Calculated properties

Experimentally, LuPt3 (Pm-3m) has a volume of 16.33 Å³/atom (diffraction). According to revPBE, L12 LuPt3 [Pm-3m] has a mean atomic volume of 17.3 A^3/atom.
Experiment gives GaCl3 (C2/m) a volume of 29.31 Å³/atom (diffraction). According to LAK, GaCl₃ [C2/m, No. 12] has a mean atomic volume of 28.7 A^3/atom.
As measured, BaNaP3O9 (P212121) has a volume of 14.02 Å³/atom (diffraction). At the LDA level, BaNaP₃O₉ [P2₁2₁2₁, No. 19] shows a mean atomic volume of 13.3 A^3/atom.
Measurements on C (Fd-3m) find a volume of 5.67 Å³/atom (323 K, diffraction). According to r2SCAN+D4, diamond (C) has a mean atomic volume of 5.6 A^3/atom.
Measurements on HfCo2 (Fd-3m) find a volume of 13.68 Å³/atom (diffraction). According to GGA-PBE, C15 HfCo2 [Fd-3m] has a mean atomic volume of 13.6 A^3/atom.
In the lab, Rb4GeP4Se12 (Pca21) shows a volume of 30.18 Å³/atom (293 K, diffraction). According to rVV10, Rb₄GeP₄Se₁₂ [Pca2₁, No. 29] has a mean atomic volume of 30.2 A^3/atom.
At the PBE0 level, thenardite-type Cd₂SiO₄ shows a mean atomic volume of 12.6 A^3/atom.
Experiment gives Cr23C6 (Fm-3m) a volume of 10.41 Å³/atom (diffraction). At the OFR2 level, Cr₂₃C₆ [Fm-3m, No. 225] shows a mean atomic volume of 9.9 A^3/atom.
When GaRh (Pm-3m) is measured, the volume is 13.55 Å³/atom (diffraction). According to r2SCAN-L, B2 GaRh has a mean atomic volume of 13.8 A^3/atom.
In the lab, CrK2O4 (Pnma) shows a volume of 16.84 Å³/atom (diffraction). At the revTPSS level, CrK₂O₄ [Pnma, No. 62] shows a mean atomic volume of 17.2 A^3/atom.
Measurements on Ta2NiO6 (P42/mnm) find a volume of 11.33 Å³/atom (diffraction). At the GGA-PBE level, trirutile-type Ta₂NiO₆ shows a mean atomic volume of 11.6 A^3/atom.
Measurements on SnCdCu2Se4 (I-42m) find a volume of 24.26 Å³/atom (diffraction). According to OFR2, stannite-type SnCdCu₂Se₄ has a mean atomic volume of 24.0 A^3/atom.
At the HSE06 level, chalcopyrite InLiTe₂ [I-42d, No. 122] shows a mean atomic volume of 33.1 A^3/atom.
According to r²SCAN, Mo₂FeRbO₈ [P-3m1, No. 164] has a mean atomic volume of 17.5 A^3/atom.
In experiments on Nb3Se5Cl7 (P21/m), the volume is 24.81 Å³/atom (diffraction). At the rev-vdW-DF2 level, Nb₃Se₅Cl₇ [P2₁/m, No. 11] shows a mean atomic volume of 24.8 A^3/atom.
Experiment gives NiGa (Pm-3m) a volume of 12.02 Å³/atom (diffraction). According to BLYP, B2 NiGa [Pm-3m] has a mean atomic volume of 13.2 A^3/atom.